Simulation summary

GGA-PBE run on Cd3SSeTe (P3m1) (remark: doubtful) finished: length of lattice vector c = 10.85 Å
PBE+D3(BJ) run on MnBi2Te4 (R-3m), +1.5% uniaxial strain along [11-20] (remark: not the ground state) finished: length of lattice vector c = 40.17 Å, density = 7.601 g/cm3, mean distance to the closest neighbouring atom = 2.967 Å, distance from manganese to the closest atom in its first coordination shell = 2.877 Å, maximum first-shell bond length around manganese = 2.903 Å, mean ε_trans = -0.492 %; vs measured: unstrained MnBi2Te4 (R-3m): a = 4.334, c = 40.931 Å (room-temperature powder XRD)
rev-vdW-DF2 run on Y2AuAlTe5 (P3m1), +1.6% biaxial strain in the (10-10) plane finished: length of lattice vector c = 17.37 Å, density = 6.322 g/cm3, mean distance to the closest neighbouring atom = 2.886 Å, distance from yttrium to the closest atom in its first coordination shell = 2.947 Å, maximum first-shell bond length around yttrium = 3.244 Å, lattice strain Δd/d0 of the (10-10) planes = -0.973 %
GGA-PBE run on Zr3GeO8 (I-42m), +0.5% uniaxial strain along [100] finished: length of lattice vector c = 10.55 Å, density = 5.864 g/cm3, mean distance to the closest neighbouring atom = 1.963 Å, distance from zirconium to the closest atom in its first coordination shell = 2.053 Å, maximum first-shell bond length around zirconium = 2.233 Å; vs measured: unstrained Zr3GeO8 (I-42m): a = 5.005, c = 10.55 Å (neutron diffraction)
GGA-PBE run on tetragonal perovskite lead(II) titanate, -2.4% biaxial strain in the (100) plane finished: length of lattice vector c = 4.646 Å, density = 7.385 g/cm3, mean distance to the closest neighbouring atom = 1.990 Å, distance from titanium to the closest atom in its first coordination shell = 1.753 Å, maximum first-shell bond length around titanium = 1.753 Å, lattice strain Δd/d0 of the (100) planes = 1.827 %; vs measured: unstrained PbTiO3 (macedonite, tetragonal perovskite, P4mm): density 7.82 g/cm³; unstrained PbTiO3 (tetragonal perovskite, P4mm): a = 3.904, c = 4.152 Å (300 K)
GGA-PBE run on Hf3ZrO8 (I-42m), +2.4% biaxial strain in the (100) plane finished: length of lattice vector c = 10.73 Å, density = 8.886 g/cm3, mean distance to the closest neighbouring atom = 2.062 Å, distance from oxygen to the closest atom in its first coordination shell = 2.048 Å, maximum first-shell bond length around oxygen = 2.086 Å, lattice strain Δd/d0 of the (100) planes = -0.843 %
GGA-PBE run on thallium monotelluride (I4/mcm), +1% biaxial strain in the (100) plane finished: length of lattice vector c = 6.262 Å, density = 7.970 g/cm3, mean distance to the closest neighbouring atom = 3.290 Å, distance from thallium to the closest atom in its first coordination shell = 3.501 Å, maximum first-shell bond length around thallium = 3.810 Å, lattice strain Δd/d0 of the (100) planes = -0.927 %; vs measured: unstrained TlTe (I4/mcm): a = 12.961, c = 6.18 Å; unstrained TlTe (tetragonal, I4/mcm): density 8.42 g/cm³
r²SCAN run on MgCdZn8Se10 (P3m1), +1.5% biaxial strain in the (10-10) plane finished: length of lattice vector c = 33.87 Å, density = 4.999 g/cm3, mean distance to the closest neighbouring atom = 2.482 Å, distance from selenium to the closest atom in its first coordination shell = 2.466 Å, maximum first-shell bond length around selenium = 2.668 Å, lattice strain Δd/d0 of the (10-10) planes = -1.265 %
r²SCAN run on Ge2SiC (P-4m2), -1% biaxial strain in the (100) plane finished: length of lattice vector c = 5.096 Å, density = 4.764 g/cm3, mean distance to the closest neighbouring atom = 2.135 Å, distance from germanium to the closest atom in its first coordination shell = 2.073 Å, maximum first-shell bond length around germanium = 2.312 Å, lattice strain Δd/d0 of the (100) planes = 0.504 %
GGA-PBE run on corundum-type dititanium trioxide, -1% biaxial strain in the (10-10) plane finished: length of lattice vector c = 13.88 Å, density = 4.573 g/cm3, mean distance to the closest neighbouring atom = 2.010 Å, distance from oxygen to the closest atom in its first coordination shell = 2.007 Å, maximum first-shell bond length around oxygen = 2.083 Å, lattice strain Δd/d0 of the (10-10) planes = 0.952 %; vs measured: unstrained Ti2O3 (R-3c): density 4.53 g/cm³ (298 K); unstrained Ti2O3 (corundum, R-3c): a = 5.158, c = 13.611 Å (296 K)
rVV10 run on r-BN (R3m) (remark: doubtful) finished: length of lattice vector c = 9.939 Å; vs measured: a = 2.504, c = 10.01 Å (rhombohedral, hexagonal axes)
GGA-PBEsol run on L10 AuCu (P4/mmm) (remark: doubtful) finished: length of lattice vector c = 3.604 Å; vs measured: a = 2.8, c = 3.67 Å (X-ray diffraction)
GGA-PBEsol run on BaPbZr2O6 (I4mm), +0.5% uniaxial strain along [100] finished: length of lattice vector c = 8.411 Å, density = 7.063 g/cm3, mean distance to the closest neighbouring atom = 2.185 Å, distance from barium to the closest atom in its first coordination shell = 2.866 Å, maximum first-shell bond length around barium = 3.072 Å, mean ε_trans = -0.141 %
GGA-PBEsol run on InGa2ScN4 (P-42m), -1% uniaxial strain along [100] finished: length of lattice vector c = 4.813 Å, density = 5.673 g/cm3, mean distance to the closest neighbouring atom = 2.005 Å, distance from nitrogen to the closest atom in its first coordination shell = 1.970 Å, maximum first-shell bond length around nitrogen = 2.140 Å, mean ε_trans = 0.391 %
GGA-PBEsol run on Li2TaNbO6 (R3), +3% uniaxial strain along [1-100] finished: length of lattice vector c = 13.70 Å, density = 5.957 g/cm3, mean distance to the closest neighbouring atom = 1.932 Å, distance from lithium to the closest atom in its first coordination shell = 2.040 Å, maximum first-shell bond length around lithium = 2.333 Å, mean ε_trans = -0.604 %
GGA-PBEsol run on Pb4FeRuTa2O12 (I4/mmm), -1% uniaxial strain along [100] finished: length of lattice vector c = 16.09 Å, density = 10.07 g/cm3, mean distance to the closest neighbouring atom = 2.111 Å, distance from lead to the closest atom in its first coordination shell = 2.649 Å, maximum first-shell bond length around lead = 3.013 Å, mean ε_trans = 0.350 %